Calculations on YGaAl$_4$N$_6$ (Cm) with PBE yield an average volume per atom of 12 Å³ per atom.
With rev-vdW-DF2, we obtain for tetragonal CrB (-1% [100] uniaxial strain) a mean density of states in a window of roughly ±0.2 eV centred on E$_F$ of 0.516 states/eV per atom.
Calculations on gray As with PBE yield an average volume per atom of 23 Å³ per atom. In experiments on it, the volume is 21.30 Å³/atom (4 K, diffraction).
With MACE-MPA-0 (machine-learned potential), we obtain for KLaHfZrO$_6$ (I-4) (remark: without LO-TO splitting) a highest optical phonon frequency at Γ of 738 1/cm.
With r2SCAN, we obtain for Li$_4$Pd$_3$AuPb$_4$ (C222) (remark: doubtful: it includes the strain energy of another functional's geometry) an enthalpy of formation of -0.4 eV atom⁻¹.
With r2SCAN, we obtain for MgGeN$_2$ (P3m1) a m$_e$* of 0.16 m₀.
Calculations on Hg$_2$P$_3$ (C2/m) with PBEsol yield an enthalpy of formation of 0.1 eV atom⁻¹.
Calculations on L21 MnPd$_2$Ge with PBEsol yield a net magnetization of 1.0 μB per atom. When it is measured, the saturation moment per atom is 0.8 μB (L2_1, additional phase present).
Calculations on HfTiN$_2$O (Cm) with r2SCAN (remark: doubtful: it includes the strain energy of another functional's geometry) yield an enthalpy of formation of -2.3 eV atom⁻¹.
With rev-vdW-DF2, we obtain for a sheet of NbMoS3Se (+1.5% uniaxial strain along a shortest lattice vector) (remark: doubtful) a work function Φ of 6.2 eV.
With HSE06, we obtain for ordered Hf$_{0.5}$Zr$_{0.25}$Ti$_{0.25}$O$_2$ (Pm) a computed minimum vertical band gap of 4.713 eV.
Calculations on Tl2InGaSe4 (I-42m) (+3% uniaxial strain along [001]) with PBE yield a mean ε$_{trans}$ of -0.664 %.
With PBE, we obtain for ordered Sc$_{0.8}$Al$_{0.2}$N (C2/m) (biaxial ε$_∥$ = +1.5%, (010) plane) (remark: doubtful: the gap is so narrow that the bands may be inverted) a direction-averaged hole mass m$_h$ (harmonic mean) of 0.403 m₀.
With LDA, we obtain for a sheet of Ge2PBr (+2.4% uniaxial strain along a shortest lattice vector, other dimensions held) an E$_{vac}$ − E$_{CBM}$ of 4.9 eV.
Calculations on TiMo$_2$SnS$_8$ (C2/m) with MACE-MPA-0 (machine-learned potential) yield an enthalpy of formation of -0.7 eV atom⁻¹.
Calculations on Sc2GaAlS6 (R3) (+2% uniaxial strain along [0001]) with PBEsol yield a computed minimum vertical band gap of 1.833 eV.
With PBEsol, we obtain for CdCO (I2$_1$2$_1$2$_1$) (biaxial ε$_∥$ = +2%, (001) plane) a lattice constant a of 3.800 Å, a b lattice parameter of 6.562 Å, a cell length c of 8.500 Å, a calculated density of 4.401 g/cc, an average nearest-neighbor distance ⟨d$_{NN}$⟩ of 1.679 Å and a shortest C nearest-neighbour distance of 1.431 Å.
Calculations on TiMoCN (P3m1) (+1% uniaxial strain along [0001], other dimensions held) with PBE yield an average nearest-neighbor distance ⟨d$_{NN}$⟩ of 2.161 Å, a shortest Mo nearest-neighbour distance of 2.177 Å and a distance from Mo to its farthest first-shell neighbor of 2.251 Å.
Calculations on CdCo$_3$O$_4$ (Pm) with r2SCAN (remark: not the ground state; doubtful: it includes the strain energy of another functional's geometry) yield an enthalpy of formation of -1.0 eV atom⁻¹.
With PBEsol, we obtain for SiO$_2$ (Ama2) (biaxial ε$_∥$ = -2%, (100) plane) a lattice constant a of 8.381 Å, a b lattice parameter of 8.683 Å, a cell length c of 4.927 Å, a calculated density of 2.226 g/cc, an average nearest-neighbor distance ⟨d$_{NN}$⟩ of 1.619 Å and a shortest Si nearest-neighbour distance of 1.619 Å. In the lab, unstrained SiO2 (hexagonal) shows a density of 2650 kg/m³, or 2.65 g/cm³ (298 K).
With SCAN, we obtain for TiNbN$_2$ (P4/mmm) (+0.8% [001] uniaxial strain) a strain energy per atom of 0.962 meV per atom and a tension-positive uniaxial stress of 4.048 GPa.
With SevenNet-l3i5 (machine-learned potential), we obtain for Sc2InGaO6 (P-3m1) a wavenumber of the lowest-lying optical phonon at the Brillouin zone centre (negative if imaginary) of 59.58 1/cm.
With PBEsol, we obtain for Ga$_5$AlSb$_6$ (P3m1) (biaxial ε$_∥$ = +0.75%, (11-20) plane) an average volume per atom of 29 Å³ per atom.
Calculations on ordered In$_{0.75}$Ga$_{0.25}$Te$_{0.5}$Se$_{0.5}$ (Cm) (-0.5% [100] uniaxial strain) with PBE+D3(BJ) yield a distance from Te to its farthest first-shell neighbor of 2.838 Å and a mean ε$_{trans}$ of 0.090 %.